First-principles data

formula  symmetry  system  method  remark  calculated VBM–CBM gap [eV]  lab value
Ca₄Pd₄MgZn  C2/m, No. 12  -  hybrid DFT (HSE06)  -  0.0  -
Ca₂RhNiGe₂  P-4m2, No. 115  -  DFT (r2SCAN)  -  0.0  -
K₂CaSn₂S₄  C2/m, No. 12  -  DFT-PBEsol  -  1.1  -
CsO2F2  C2/m  -  hybrid DFT (HSE06)  doubtful: it relaxed to a cell whose proportions differ from the given one's by over 8%  0.0  -
NbMo₄Pt₂Rh  P-4m2, No. 115  -  HISS  -  0.0  -
BaCaSnSb₂  Cmc2₁, No. 36  -  hybrid DFT (HSE06)  -  0.8  -
Ag2ZnGa  Cmmm  -  DFT (LDA)  -  0.0  -
Sc₄TiVNi₆  C2/m, No. 12  under 15 GPa pressure  hybrid DFT (HSE06)  -  0.0  -
Ni7Al  I4/mmm  +0.75% biaxial strain in the (100) plane  DFT (r2SCAN)  -  0.0  -
manganese distannide  P4/mmm, No. 123  -  rSCAN  not the ground state  0.0  -
4Hb-TaS2  P63/mmc  -1.5% biaxial strain in the (11-20) plane  HSE03  -  0.0  -
CaAuLi  Imm2  at 6 GPa  hybrid DFT (HSE06)  -  0.0  CaAuLi (Pnma) at ambient pressure: band gap 0 eV (metallic, no gap)
BaTlO6I  P312  -  r2SCAN+D3(BJ)-ATM  -  2.3  -
CuV₂Te₄  C2/m, No. 12  -  HSE12  -  0.0  -
C15 TiCr₂  -  +3% (001) biaxial strain  hybrid DFT (HSE06)  -  0.0  -
CaMgAsCl  R-3m, No. 166  under 1.5 GPa pressure  HSE06+D3  -  2.7  -
MgLaY  I4mm, No. 107  [110]–[001] shear strain: +3.38%  DFT-PBEsol  -  0.0  -
BaAgZn₂  Fm-3m, No. 225  using the BaMgZn₂ cell parameters  hybrid DFT (HSE06)  -  0.0  -
FeGa2Si  P63/mmc  on the lattice of FeAl2Si  DFT-PBEsol  -  0.0  -
PtPdIn  C2/m, No. 12  -  DFT (LDA)  -  0.0  -
Mg₂AgAlSe₄  I-42m, No. 121  +0.8% (001) biaxial strain  DFT (r2SCAN)  -  2.3  -
CaAu4Sb  F-43m  on the lattice of SrAu4Sb  hybrid DFT (HSE06)  -  0.0  -
V₅W₃  Cmmm, No. 65  using the Ta₅W₃ cell parameters  MS-PBEl  -  0.0  -
ZrHfPt  P4/nmm, No. 129  using the ZrTiPt cell parameters  MS1  -  0.0  -
Rh₃P₃I₅Cl  P31m, No. 157  -  r2SCAN+D3(BJ)  doubtful: the gap is so narrow that the bands may be crossed or inverted  0.1  -
Lu₄Cu₄O₄SSe₃  P4mm, No. 99  -  DD-RSH-CAM+SOC  -  2.9  -
BaRuIrGe₂  F222, No. 22  -  DFT (r2SCAN)  -  0.0  -
MgLaCuZn  Imm2, No. 44  -  DFT-PBEsol  -  0.0  -
KRbLi₂ZrTe₄  P2, No. 3  -  B1WC  -  2.4  -
Li₂HgGeS₂Se₂  C2, No. 5  -  hybrid DFT (HSE06)  -  2.3  -
SrFe2O6  P-31m  -  DFT (r2SCAN)  not the ground state  1.0  -
HfZrSi₂  Amm2, No. 38  -  TASK  -  0.0  -